| Crystal | Space group | Case | Theory | Remark | net spin moment [μB per atom] | experiment |
|---|---|---|---|---|---|---|
| Ni5LiP | P4/mmm | +4.5% uniaxial strain along [110], other dimensions held | HSE06 | doubtful: the cell isn't fully relaxed | 0.2 | - |
| Sc<sub>3</sub>Cu<sub>4</sub> | I4/mmm | - | PBEsol | - | 0.1 | - |
| PtPd<sub>3</sub>Ni<sub>4</sub> | I4/mmm | under biaxial strain of +3% in the (001) plane, other dimensions fixed | TM | - | 0.6 | - |
| Cu<sub>2</sub>Cr<sub>3</sub>TaS<sub>8</sub> | R-3m | spin-parallel state | TM | - | 0.6 | - |
| CoPd5 | P-6m2 | +1.6% biaxial strain in the (0001) plane | LDA | - | 0.6 | - |
| TaNbMn | Imma | spins alternating (001) planes | r²SCAN | - | 0.0 | - |
| TiFeO<sub>3</sub> | R-3c | - | PBEsol+SOC | not the ground state | 0.8 | - |
| ZnMn2CrO6 | R3 | - | HSE06 | - | 0.4 | - |
| PtNiPb<sub>2</sub>O<sub>6</sub> | R3 | - | HSE06 | - | 0.2 | - |
| CuFeBr<sub>2</sub>I<sub>2</sub> | P1 | under biaxial strain of +2% in the (001) plane, other dimensions fixed | PBEsol | - | 0.0 | - |
| UPSe | P4/nmm | - | PBEsol | - | 0.7 | UPSe (I4/mmm): saturation moment per atom = 0.3433 μB (5 K, spontaneous moment from easy-axis magnetisation) |
| FePtNi14 | Amm2 | -2.25% biaxial strain in the (100) plane, other dimensions held | r²SCAN | - | 0.9 | - |
| TlNiInF<sub>6</sub> | P312 | keeping the TlNiGaF<sub>6</sub> lattice | PBEsol | - | 0.2 | - |
| CoPtPdCu | F-43m | - | TASK | - | 0.7 | - |
| CoNi<sub>7</sub> | Fm-3m | - | LDA | - | 0.7 | - |
| CoPt<sub>3</sub> | Pm-3m | +0.75% strain applied along the [110] axis | BEEF-vdW | doubtful | 0.8 | unstrained Co0.25Pt0.75 (Pm-3m): saturation moment per atom = 0.7 μB |